Computed values

According to PET-OMat-S (machine-learned potential), a free-standing 2D crystal of TiS₂ (titanium disulfide) has a lowest optical phonon at the zone centre (negative if imaginary) of 54.28 cm⁻¹. At the PBEsol level, RhPt8 (I4/mmm) shows a formation energy of 0.00 eV per atom. According to HSE06, orthorhombic CoPt₃ (Cmmm) (remark: doubtful: it includes the strain energy of another functional's geometry) has a formation energy of -0.36 eV per atom. At the LDA level, Heusler FeCo₂Ge (Fm3̄m) (biaxially strained by -1% in the (110) plane) shows a net magnetic moment of 1.27 μB per atom. In the lab, unstrained FeCo2Ge (full-Heusler, Fm-3m) shows a saturation moment per atom of 1.435 μB. At the HSE06 level, tetragonal Na₃GaI₄ (I4/mmm) shows a calculated band gap of 2.76 eV. According to r²SCAN, monoclinic Ca₂Ag₂GaSn₃ (Cm) (at 0.5 gigapascals) has a volume of 23.6 Å³ per atom. According to PBE0, triclinic CoGa₂SSe₃ (P1) (remark: not the ground state) has a calculated band gap of 3.22 eV. According to LDA, MgCN2 (R-3m) (-0.5% biaxial strain in the (11-20) plane) (remark: doubtful) has a mean electron effective mass of 0.93 electron masses. At the PBEsol level, C15 NbCo₂ (Fd3̄m) (+1.5% [001] uniaxial strain) shows a density of states within about 0.2 eV of the Fermi level of 1.569 states/eV per atom, an energy relative to the unstrained cell of 2.392 meV/atom and a uniaxial stress, positive in tension of 4.084 GPa. At the PBEsol level, Sr3Al2O6 (I4/mmm) (remark: without LO-TO splitting) shows a highest zone-center phonon frequency of 721 cm⁻¹. According to PET-OMAD-S (machine-learned potential), cubic CaSi₂ (calcium disilicide) (P4₃32) (lattice parameters set to SrSi₂ values) has a lowest optical phonon at the zone centre (negative if imaginary) of 38.93 cm⁻¹. According to SevenNet-l3i5 (machine-learned potential), trigonal LiAu₂F₆ (P321) has a formation energy of -1.37 eV per atom.